Calculated properties

Within DFT (LDA), Mg$_{2}$HgSe$_{3}$(010) (Cc) (19.1 Å thick film) is found to have a calculated smallest direct gap of 1.317 eV.
Mg$_{2}$HgZnS$_{4}$(11$\bar{2}$0) (P3m1) (6.0 Å thick film) was studied in DFT-HSE06, where its calculated smallest direct gap equals 3.175 eV.
Within PBEsol+D3(BJ), a (11$\bar{2}$0)-cut slab of BeZnS$_{2}$ (~7 Å slab cut parallel to {110} of the cubic parent structure, with Se occupying the outermost S sites) is found to have a calculated smallest direct gap of 3.193 eV.
Within DFT-HSE06, MgAl$_{2}$GeN$_{4}$(100) (I$\bar{4}$2m) (4.5 Å thick film) is found to have a calculated smallest direct gap of 0.174 eV.
Hg2Zn2S3Se (Cm) was studied in WC, where its calculated smallest direct gap equals 0.500 eV.
Within HISS, a two-dimensional crystal of SiP (R$\bar{3}$m) (number of layers: 1) is found to have a calculated smallest direct gap of 3.553 eV. When bulk SiP (Cmc21) is measured, the band gap is 1.71 eV.
Nb$_{3}$TeCl$_{7}$ (P$\bar{3}$m1) was studied in HSE06+D3(BJ), where its calculated smallest direct gap equals 1.574 eV and its direction-averaged hole mass m$_{h}$ (harmonic mean) equals 2.400 m_0.
Within DFT-HSE06, Cs$_{2}$VOF$_{5}$(100) (I4mm) (12.4 Å thick film) (remark: doubtful: the run may have ended in a false, metastable or unconverged electronic or spin state) is found to have a calculated smallest direct gap of 4.590 eV.
Within PBEsol+D3, a (001)-cut slab of CsAgCl$_{2}$ (roughly 11 angstroms thick) is found to have a calculated smallest direct gap of 2.983 eV.
The (110) surface of anatase HfO2 (I41/amd) (4.2 Å film) was studied in DFT-r2SCAN, where its calculated smallest direct gap equals 3.431 eV. Measurements on bulk HfO2 (phase not stated) find a smallest direct gap of 5.9 eV.
WMoS$_{2}$Se$_{2}$ (Pmc2$_{1}$) was studied in HSE06+D3(BJ), where its calculated smallest direct gap equals 1.862 eV and its direction-averaged hole mass m$_{h}$ (harmonic mean) equals 0.766 m_0. In experiments on WMoS2Se2 (alloy, P63/mmc), the optical gap is 1.74 eV (nanostructure, UV-Vis absorbance).
Gd2S3-type Y$_{2}$O$_{3}$(001) (6.4 Å thick film) was studied in HSEsol, where its calculated smallest direct gap equals 4.921 eV. Experiment gives bulk Y2O3 (Ia-3) a band gap of 5.6 eV (approximate).
The (10-10) surface of Na6OTe2 (P-3m1) (17.6 Å film) was studied in HSE12s, where its calculated smallest direct gap equals 2.063 eV.
The (110) surface of Ag2ClBr (I-42d) (6.4 Å film) was studied in DFT-HSE06, where its calculated smallest direct gap equals 3.119 eV.
Within DFT-PBEsol, a two-dimensional crystal of Ge$_{2}$Si$_{10}$H$_{3}$ (outermost H replaced by Br) is found to have a calculated smallest direct gap of 0.889 eV.
alpha-UO$_{3}$(10$\bar{1}$0) (P$\bar{3}$m1) (16.3 Å thick film) was studied in r2SCAN+D3(BJ), where its calculated smallest direct gap equals 2.005 eV. In experiments on bulk UO3 (P21), the band gap is 2.17 eV (experimental value quoted from Idriss).